| Compound | Symmetry | System | Method | Atomic volume [A^3/atom] | measured |
|---|---|---|---|---|---|
| Al1 In1 Se1 Te1 | P3m1 | - | rev-vdW-DF2 | 30.5 | - |
| P | Cmce | +2.4% biaxial strain in the (010) plane | PBE+D4 | 18.5 | unstrained P (Cmce): volume 19.03 Å³/atom (293 K, diffraction) |
| CsCdBr3 | P63/mmc | +0.5% uniaxial strain along [0001] | DFT (PBEsol) | 33.8 | unstrained CsCdBr3 (P63mc): volume 34.87 Å³/atom (293 K, diffraction) |
| ZrSi3O8 | P3 | +1.6% uniaxial strain along [0001] | rigid-ion Morse (force field) | 19.0 | - |
| LaAl₆ intermetallic | Pm-3m | - | DFT-LDA | 30.2 | - |
| LaGa₂ intermetallic | P6/mmm | +1% biaxial strain in the (0001) plane | DFT (PBE) | 24.4 | unstrained LaGa2 (P6/mmm): volume 23.72 Å³/atom (293 K, diffraction) |
| Au₃NiSn₄ intermetallic | P-3m1 | - | MACE-MPA-0 (machine-learned potential) | 22.1 | - |
| manganese gallium aluminum boride (Mn₄GaAlB₄) | Cmmm | +1% biaxial strain in the (010) plane | DFT (PBEsol) | 9.1 | - |
| tin magnesium oxide (SnMgO₂) | P2₁/m | - | DFT (PBEsol) | 16.0 | - |
| CoAg intermetallic | P-6m2 | -2.4% uniaxial strain along [11-20] | EAM (force field) | 14.2 | - |
| ZrNbNi₂ intermetallic | Pm | - | DFT (PBEsol) | 15.1 | - |
| MnFe₂CoNi₈ intermetallic | P4/mmm | -3% uniaxial strain along [001] | PET-OMat-S (machine-learned potential) | 11.0 | - |
| δ-niobium mononitride | - | - | DFT (PBE) | 11.0 | volume 10.57 Å³/atom (diffraction) |
| InGa2P3 | I-4m2 | -3.6% uniaxial strain along [100] | r²SCAN+D3(BJ) | 21.3 | - |
| iridium platinum silicide (IrPt₃Si₄) | Pm | -2.25% biaxial strain in the (001) plane | MACE-MPA-0 (machine-learned potential) | 14.7 | - |
| tungsten molybdenum oxide (W₃MoO₁₂) | P4/mmm | +1% biaxial strain in the (001) plane | SevenNet-0 (machine-learned potential) | 14.6 | - |